Computed values

Compound  Symmetry  Functional  Bulk modulus [GPa]  measured
inverse perovskite Ba3PbO  Pm-3m  r2SCAN meta-GGA  39  -
Y6Ga2Al  Pnma, no. 62  r2SCAN meta-GGA  57  -
Mg6VO8  Fm-3m, no. 225  r2SCAN meta-GGA  150  -
BaSi4O9  P-6c2, no. 188  r2SCAN meta-GGA  147  -
Y3CuO  Pnma, no. 62  r2SCAN meta-GGA  87  -
P2-NaCoO2  P63/mmc  r2SCAN+U  158  -
V3Al2O  P4_132, no. 213  r2SCAN meta-GGA  139  -
Na5Mg3Sb2O10  P1  r2SCAN+U  88  -
Ca3Gd2Bi3  P63/mcm  r2SCAN meta-GGA  41  -
Ti5NbC3  C2/m, no. 12  r2SCAN+rVV10  206  -
Mg2RuSi2  C2/m  r2SCAN+rVV10  102  -
Cu2CdSiTe2S2  C2  r2SCAN meta-GGA  65  -
PdCr2O6  P4_2/mnm, no. 136  r2SCAN+U  242  -
In2BiAs  I-42d, no. 122  r2SCAN+rVV10  48  -
Ba2SnIrO6  Fm-3m, no. 225  r2SCAN meta-GGA  173  -
Cu2MgGeTe4  I-4, no. 82  r2SCAN+rVV10  52  -
MgTi4Co5  R-3m, no. 166  r2SCAN meta-GGA  149  -
NiAs-type NiBi  P63/mmc  r2SCAN meta-GGA  102  -
BaSbO2Cl  Cmcm, no. 63  r2SCAN+rVV10  53  -
CaAuP  P6_3/mmc, no. 194  r2SCAN meta-GGA  78  -
Cu6TiO8  I422, no. 97  r2SCAN+U  150  -
D022 TiAl3  I4/mmm, no. 139  r2SCAN meta-GGA  116  bulk modulus 97 GPa (ultrasonic pulse echo)
LaC  I4/mmm  r2SCAN+rVV10  82  -
ScNbPd2Sn2  R3m, no. 160  r2SCAN meta-GGA  126  -